DFT results

At the WC level, the (110) face of TiPdSi (space group F-43m) (4.1 Å film) shows an electron affinity of 3.89 eV.
According to PBE, the (010) face of Sr2PbO4-type Cd2SnO4 (10.0 Å film) has an electron affinity of 5.23 eV.
According to PBEsol, a 2D sheet of MnZnCl4 has an electron affinity of 4.59 eV.
At the PBE+D3(BJ) level, the (10-10) surface of wurtzite AlAs (space group P63mc) (10.5 Å film) shows an electron affinity of 3.77 eV. As measured, AlAs (F-43m) has an electron affinity of 3.5 eV (approximate value).
According to r2SCAN, the (11-20) surface of Li5NCl2 (space group R-3m) (7.2 Å film) has an electron affinity of 1.55 eV.
At the PBEsol level, the (11-20) face of ordered ZnSe0.5Te0.5 (space group P3m1) (8.3 Å film) shows an electron affinity of 3.59 eV.
According to LDA, a sheet of Sn3GeSSe7 (space group Pm) (2 layers) has an electron affinity of 5.76 eV.
At the LDA level, a sheet of MnBi2Te4 (space group R-3m) (2 layers) shows an electron affinity of 4.41 eV.
According to PBE, the (100) face of InGa2As3 (space group I-4m2) (10.4 Å film) has an electron affinity of 4.16 eV.
At the r2SCAN level, the (110) face of stishovite (SiO2) (14.8 Å film) shows an electron affinity of 3.46 eV. In the lab, SiO2 (phase not stated) shows an electron affinity of 0.9 eV.
At the B3LYP level, a sheet of WSeTe (space group R3m) (2 layers) (remark: doubtful) shows an electron affinity of 2.66 eV.
At the PBE+D3(BJ) level, a 2D sheet of ordered Sb2S1.5Se1.5 (space group P2/m) (2 layers) shows an electron affinity of 4.96 eV.
According to LDA, the (100) face of rutile SnO2 (space group P42/mnm) (7.2 Å film) has an electron affinity of 6.90 eV. In experiments on SnO2 (P42/mnm), the electron affinity is 4.8 eV.
According to HSE06@PBE, the (110) face of zinc blende ZnTe (6.4 Å film) has an electron affinity of 3.47 eV. In experiments on ZnTe (F-43m), the electron affinity is 3.53 eV.
According to r2SCAN, the (111) face of antifluorite K2S (17.0 Å film) has an electron affinity of 0.76 eV.
At the PBE level, the (10-10) surface of wurtzite InN (space group P63mc) (9.2 Å film) shows an electron affinity of 4.83 eV. In experiments on InN (P63mc), the electron affinity is 5.8 eV.
At the r2SCAN level, a sheet of Sn3TeSe5 (remark: doubtful) shows an electron affinity of 5.17 eV.
According to PBEsol, the (100) face of In5Sb4Bi (space group Imm2) (7.0 Å film) has an electron affinity of 4.42 eV.
According to PBEsol, the (0001) face of corundum-type In2O3 (4.8 Å film) has an electron affinity of 4.40 eV. Experiment gives In2O3 (Ia-3) an electron affinity of 4.5 eV.
At the HSE06@PBE level, the (11-20) face of ordered Ga0.5Al0.5Sb (space group R3m) (8.6 Å film) shows an electron affinity of 3.79 eV.
According to r²SCAN+rVV10, a 2D sheet of ordered SnS1.75Se0.25 (space group Cm) (2 layers) (remark: doubtful) has an electron affinity of 5.34 eV.
According to PBE+D3(BJ), the (110) surface of Na2BrCl (space group P4/mmm) (5.8 Å film) has an electron affinity of 1.95 eV.
At the PBE level, a 2D sheet of ordered Sb2Se1.5Te1.5 (remark: doubtful) shows an electron affinity of 4.41 eV.
According to HSE06@PBE, the (001) face of α-cristobalite GeO2 (space group P41212) (5.4 Å film) has an electron affinity of 5.65 eV.
According to HSE06@PBE, the (11-20) face of ilmenite-type MgGeO3 (space group R-3) (9.8 Å film) has an electron affinity of 3.78 eV.
At the r²SCAN+D3(BJ) level, a 2D sheet of ordered GaSe0.5S0.5 (space group Cm) (4 layers) (remark: doubtful) shows an electron affinity of 3.61 eV.
According to PBE, a 2D sheet of CoCl2 has an electron affinity of 5.89 eV.
At the PBE+D3(BJ) level, a sheet of Bi2Sb4Se6Te3 (space group C2/m) (1 layer) shows an electron affinity of 4.64 eV.
At the PBE level, the (001) face of Ge (space group P43212) (10.7 Å film, hydrogen-capped) shows an electron affinity of 3.95 eV.
At the HSE06@PBE level, a 2D sheet of BiSbSeTe2 (space group C2/m) (1 layer) shows an electron affinity of 4.13 eV.
According to PBE0@PBE, a sheet of Ga2TeSe (space group P-3m1) (2 layers) has an electron affinity of 3.70 eV.
At the PBEsol level, a 2D sheet of α-GeSe (4 layers) shows an electron affinity of 3.79 eV. As measured, GeSe (Pnma) has an electron affinity of 4.27 eV (ionisation energy less the band gap).